First-principles data

At the DFT-PBEsol level, cubic lead fluoride (fluorite (C1) input geometry) shows a ΔEf of -2.38 eV atom⁻¹. When PbF2 (Fm-3m) is measured, the formation enthalpy is -675.99 kJ/mol (β, 298.15 K).

According to DFT-r2SCAN, orthorhombic Mg2Hg2SeTe3 [No. 42] has a me* of 0.10 mₑ.

According to MACE-MPA-0 (machine-learned potential), cubic Sr2HfGeO6 [No. 225] (remark: without LO-TO splitting) has a highest phonon wavenumber at q = 0 (without LO–TO splitting) of 778 cm^-1.

At the SevenNet-l3i5 (machine-learned potential) level, hexagonal LiCo2Tl [No. 194] shows a lowest zone-centre optic mode frequency (negative when imaginary) of 36.13 cm^-1.

At the DFT (LDA) level, willemite-II silicon nitride (remark: doubtful: it includes the strain energy of another functional's geometry) shows a ΔEf of -1.44 eV atom⁻¹. As measured, Si3N4 (P63) has a formation enthalpy of -828 kJ/mol (powder, 298.15 K, fluorine combustion calorimetry).

According to LAK, rhombohedral ordered AlAs0.5Sb0.5 [No. 160] (remark: doubtful: it includes the strain energy of another functional's geometry) has a ΔEf of -0.36 eV atom⁻¹.

At the DFT-PBEsol level, B33 ZrNi ((001) plane strained biaxially by -2.4%) shows an average DOS within approximately ±0.2 eV of the Fermi level of 0.747 states/eV per atom, an average Fermi velocity of 2.817 10⁵ m/s, a ΔE vs. the undeformed cell of 10.26 meV atom⁻¹ and an average in-plane stress (σxx + σyy)/2 (tensile > 0) of -4.008 GPa.

According to DFT-PBEsol, orthorhombic ordered W0.5Mo0.5O3 [No. 74] (+1% strain applied along the [010] axis) has a ΔE vs. the undeformed cell of 1.833 meV atom⁻¹ and a σ (uniaxial, tension positive) of 4.651 GPa.